Calculated properties

ordered Ti2In0.5Ga0.5 (#12) by HSE06 hybrid DFT (remark: without LO-TO splitting) => maximum zone-center phonon frequency (no LO-TO splitting) 298 cm-1
LiZnAsO4 (I-4) by r2SCAN+rVV10 => formation enthalpy -1.76 eV atom⁻¹
Cd3 Mg2 Se6 Zn1 (#115) by r2SCAN meta-GGA => mean atomic volume 26.9 Å³ per atom
MgYAuAg (F-43m) by PET-OMAD-S (machine-learned potential) => incompressibility 80 GPa
Ga1 Ir1 Sc1 Ti1 (#99) by OFR2 => formation enthalpy -0.73 eV atom⁻¹
Ni1 Ti2 (#139) by AM05 => mean atomic volume 14.1 Å³ per atom; vs observed: Ni1 Ti2 (Fd-3m): volume = 14.94 Å³/atom (diffraction)
ordered SiSe1.5S0.5 (#42) by GGA-PBEsol => lowest q = 0 optical phonon frequency ν_opt (minus sign if imaginary) -177.2 cm-1
Ca2 Ga2 S5 (#164) by rVV10 (remark: without LO-TO splitting) => maximum zone-center phonon frequency (no LO-TO splitting) 444 cm-1
Ba1 I6 K2 Sn1 (#146), uniaxial [11-20] strain of +0.8% by MACE-MPA-0 (machine-learned potential) => lowest q = 0 optical phonon frequency ν_opt (minus sign if imaginary) 28.61 cm-1
Au1 C2 In1 Ti4 (#187) by BEEF-vdW => mean atomic volume 14.7 Å³ per atom
Td-WSe2 (Pmn21) by rVV10 => mean atomic volume 22.0 Å³ per atom; vs observed: WSe2 (P63/mmc): volume = 20.26 Å³/atom (diffraction)
Al1 Y3 (#221) by mBEEF => formation enthalpy -0.18 eV atom⁻¹
C1 Co1 Cu1 Y2 (#123) by r2SCAN meta-GGA => mean atomic volume 17.4 Å³ per atom
PbZn3TeS3 (Pm) by r2SCAN50 => mean atomic volume 24.2 Å³ per atom
Co4 Pt1 (#71) by EAM (force field) => incompressibility 185 GPa
yttrium monocarbide (#63), lattice fixed to that of YB by GGA-PBEsol => ⟨d_NN⟩ 2.159 Å, mean distance d_avg of the 2 nearest atoms from the C site 1.771 Å